Simulation summary

| Compound | Symmetry | Case | experiment | Method | Remark | Result |
|---|---|---|---|---|---|---|
| CHf4N4Zr | R3m | uniaxial strain ε = +1.2% along [1-100] | - | DFT-PBE | - | lattice constant a 3.263 Å; lattice constant c 39.41 Å; density 12.06 g/cm³; mean distance to the nearest neighbour 2.267 Å; shortest distance from Zr to its first shell of neighbours 2.305 Å; longest distance from Zr to its first shell of neighbours 2.372 Å |
| CrTiCN | R3m | -2% biaxial strain in the (0001) plane | - | DFT-PBEsol | not the ground state | lattice constant a 2.900 Å; lattice constant c 14.34 Å; density 6.003 g/cm³; mean distance to the nearest neighbour 2.026 Å; shortest distance from N to its first shell of neighbours 2.070 Å; longest distance from N to its first shell of neighbours 2.087 Å |
| ordered Mg0.5Zn0.5O | R3m | P = 2 GPa | - | DFT-PBEsol | - | lattice constant a 3.216 Å; lattice constant c 31.36 Å; density 4.316 g/cm³; mean distance to the nearest neighbour 1.963 Å; shortest distance from O to its first shell of neighbours 1.956 Å; longest distance from O to its first shell of neighbours 1.973 Å |
| zinc-blende ZnTe | - | - | a = 6.104 Å (300 K), density 5.64 g/cm³ (300 K) | DFT-PBE | - | lattice constant a 6.169 Å; density 5.460 g/cm³; mean distance to the nearest neighbour 2.671 Å |
| ordered W0.5Mo0.5Te2 | Pm | - | - | PBE+D3(BJ) | - | lattice constant a 6.295 Å; lattice constant b 3.476 Å; lattice constant c 13.31 Å; density 9.014 g/cm³; mean distance to the nearest neighbour 2.730 Å; β of the conventional cell 90.27 ° |
| ZrGeTe | P4/nmm | - | a = 3.866, c = 8.599 Å (diffraction), density 7.51 g/cm³ (tetragonal, directly measured, not X-ray) | PBE+D3(BJ) | - | lattice constant a 3.847 Å; lattice constant c 8.562 Å; density 7.640 g/cm³; mean distance to the nearest neighbour 2.844 Å |
| IrCuAl6 | P-6m2 | at 3 GPa | - | DFT-PBE | - | lattice constant a 4.303 Å; lattice constant c 7.597 Å; density 5.693 g/cm³; mean distance to the nearest neighbour 2.485 Å; shortest distance from Ir to its first shell of neighbours 2.484 Å; longest distance from Ir to its first shell of neighbours 2.815 Å |
| NaYIr5Ag5 | Cmm2 | at 12 GPa | - | DFT-PBEsol | - | lattice constant a 5.189 Å; lattice constant b 9.101 Å; lattice constant c 8.614 Å; density 13.16 g/cm³; mean distance to the nearest neighbour 2.598 Å; shortest distance from Na to its first shell of neighbours 2.708 Å |
| Al3As4B | Amm2 | +3% (100) biaxial strain | - | DFT-PBEsol | - | lattice constant a 3.787 Å; lattice constant b 7.980 Å; lattice constant c 11.34 Å; density 3.793 g/cm³; mean distance to the nearest neighbour 2.312 Å; shortest distance from B to its first shell of neighbours 2.200 Å |
| aragonite-type lanthanum borate | - | - | a = 5.88, b = 5.13, c = 8.3 Å (diffraction, on the paper's own axes); LaBO3 (high-temperature monoclinic, P21/m): density 5.06 g/cm³ (directly measured density) | DFT-PBEsol | - | lattice constant a 5.802 Å; lattice constant b 5.084 Å; lattice constant c 8.213 Å; density 5.420 g/cm³; mean distance to the nearest neighbour 1.585 Å; shortest distance from B to its first shell of neighbours 1.373 Å |
| CHfMoN | P3m1 | - | - | DFT-PBEsol | - | lattice constant a 2.996 Å; lattice constant c 5.513 Å; density 11.64 g/cm³; mean distance to the nearest neighbour 2.182 Å; shortest distance from Mo to its first shell of neighbours 2.145 Å; longest distance from Mo to its first shell of neighbours 2.181 Å |
| AsIn2N | R3m | - | - | DFT-PBEsol | - | lattice constant a 3.861 Å; lattice constant c 19.78 Å; density 6.216 g/cm³; mean distance to the nearest neighbour 2.290 Å |
| ordered Hf0.625Zr0.375N | Cm | uniaxial strain ε = -2% along [010] | - | DFT-PBEsol | - | lattice constant a 10.67 Å; lattice constant b 3.128 Å; lattice constant c 11.12 Å; density 11.63 g/cm³; mean distance to the nearest neighbour 2.232 Å; shortest distance from Zr to its first shell of neighbours 2.257 Å |
| Cr4MgO8 | F-43m | spin-restricted | - | DFT-PBE | - | lattice constant a 7.968 Å; density 4.730 g/cm³; mean distance to the nearest neighbour 1.906 Å |
| NbVW2 | P2/m | uniaxial strain ε = +1.2% along [010] | - | DFT-PBE | - | lattice constant a 2.743 Å; lattice constant b 4.520 Å; lattice constant c 5.226 Å; density 13.31 g/cm³; mean distance to the nearest neighbour 2.712 Å; shortest distance from W to its first shell of neighbours 2.691 Å |
| GeSi3O8 | Pmmm | at 10 GPa | - | DFT-PBEsol | - | lattice constant a 2.715 Å; lattice constant b 5.925 Å; lattice constant c 5.950 Å; density 4.942 g/cm³; mean distance to the nearest neighbour 1.770 Å; shortest distance from Ge to its first shell of neighbours 1.823 Å |
| MgO3Zn2 | C2/m | +1.5% (001) biaxial strain | - | DFT-PBEsol | - | lattice constant a 15.85 Å; lattice constant b 3.056 Å; lattice constant c 5.168 Å; density 5.729 g/cm³; mean distance to the nearest neighbour 2.131 Å; shortest distance from O to its first shell of neighbours 2.123 Å |
| kieserite-type CoH2O5Se | - | -2% (001) biaxial strain | - | DFT-PBE | - | lattice constant a 6.945 Å; lattice constant b 8.003 Å; lattice constant c 7.756 Å; density 3.745 g/cm³; mean distance to the nearest neighbour 1.495 Å; shortest distance from H to its first shell of neighbours 1.003 Å |
| GeTiZr | Cmcm | - | - | DFT-PBEsol | - | lattice constant a 3.828 Å; lattice constant b 10.02 Å; lattice constant c 5.589 Å; density 6.558 g/cm³; mean distance to the nearest neighbour 2.656 Å; shortest distance from Ti to its first shell of neighbours 2.614 Å |
| AlN4ScY2 | P2/m | - | - | DFT-r2SCAN | - | lattice constant a 5.656 Å; lattice constant b 3.259 Å; lattice constant c 5.690 Å; density 5.159 g/cm³; mean distance to the nearest neighbour 2.261 Å; β of the conventional cell 110.2 ° |
| C3Ge3Si2 | Pm | +2.4% (100) biaxial strain | - | DFT-PBEsol | - | lattice constant a 4.735 Å; lattice constant b 3.430 Å; lattice constant c 6.955 Å; density 4.558 g/cm³; mean distance to the nearest neighbour 1.870 Å; shortest distance from C to its first shell of neighbours 1.554 Å |
| KNaPt4S3Se3 | Cm | -1.6% (001) biaxial strain | - | DFT-PBE | - | lattice constant a 12.51 Å; lattice constant b 7.205 Å; lattice constant c 7.656 Å; density 6.827 g/cm³; mean distance to the nearest neighbour 2.511 Å; shortest distance from Na to its first shell of neighbours 3.044 Å |
| ordered SnS1.5Se0.5 | P3m1 | - | - | PBE+D3(BJ) | - | lattice constant a 3.709 Å; lattice constant c 11.76 Å; density 4.891 g/cm³; mean distance to the nearest neighbour 2.612 Å; shortest distance from Sn to its first shell of neighbours 2.592 Å; longest distance from Sn to its first shell of neighbours 2.688 Å |
| MnO6Zn5 | P3m1 | - | - | DFT-PBE | - | lattice constant a 3.306 Å; lattice constant c 16.00 Å; density 5.239 g/cm³; mean distance to the nearest neighbour 2.010 Å; shortest distance from Mn to its first shell of neighbours 2.034 Å; longest distance from Mn to its first shell of neighbours 2.044 Å |